compound & symmetry & case & experiment & functional & remark & magnetic moment [μB per atom] \\
\hline
MnC2N2SeS & No. 8 & - & - & optB86b-vdW & not the ground state & 0.71 \\
MoNiCuAl & No. 216 & constrained to the TiNiCuAl lattice & - & HLE17 & - & 0.46 \\
KY2FeO6 & No. 148 & - & - & r2SCAN & - & 0.30 \\
Co8B3C & No. 89 & - & - & HISS & doubtful: the cell isn't fully relaxed & 1.07 \\
CoSnCl5F & No. 1 & pressure: 2 GPa & - & PBEsol+U & - & 0.38 \\
LiCo2GaO4 & I-42m & - & - & HSE06 & not the ground state & 0.75 \\
YMn2Ga2C & No. 123 & -2% axial strain in the [100] direction & - & LDA & - & 0.27 \\
CuSiSO2 & No. 26 & pressure: 4 GPa & - & AM05+U+SOC & doubtful & 0.08 \\
K2ScRuO6 & No. 38 & - & - & r2SCAN & - & 0.10 \\
CoPt5Ni2 & No. 139 & - & - & HSEsol & - & 0.76 \\
ScFeCo2C & P4/mmm & - & - & PBEsol & - & 0.20 \\
TiIrCo2 & P4/mmm & on the lattice of TiIrPt2 & - & LDA & - & 0.56 \\
CsLiMnTe2 & No. 119 & biaxial ε_∥ = -0.8%, (001) plane & - & HSE06 & not the ground state & 1.00 \\
ilmenite-type MnNiO3 & No. 148 & biaxial ε_∥ = -1%, (0001) plane & unstrained MnNiO3 (R-3): saturation moment per atom = 0.152 μB (0 K) & HSE06 & - & 0.20 \\
V3S2Se4 & P-3m1 & on the lattice of Sn3S2Se4 & - & r2SCAN+D3(BJ) & - & 0.38 \\
Ta3OsRu2Fe3Zn3 & Imm2 & - & - & HSE06 & - & 0.46 \\
Ta5Co & No. 10 & - & - & SCAN+rVV10 & - & 0.16 \\
NaLiCoSnO4 & No. 10 & - & - & SOGGA & - & 0.38 \\
Pd3FeAg2 & No. 123 & - & - & HSEsol & - & 0.69 \\
CrB-type manganese monoboride & - & - & saturation moment per atom = 0.77 μB (10 K, vibrating-sample magnetometry) & WC & - & 0.87 \\
Co3PtN & No. 221 & - & - & PBEsol & - & 0.98 \\
EuAgSeF & No. 129 & - & - & r2SCAN & - & 1.75 \\
TmAgSe2 & No. 113 & - & - & HISS & - & 0.50 \\
Hf2VS2Se4 & No. 156 & constrained to the Hf2ZrS2Se4 lattice & - & r2SCAN+D3(BJ) & - & 0.11 \\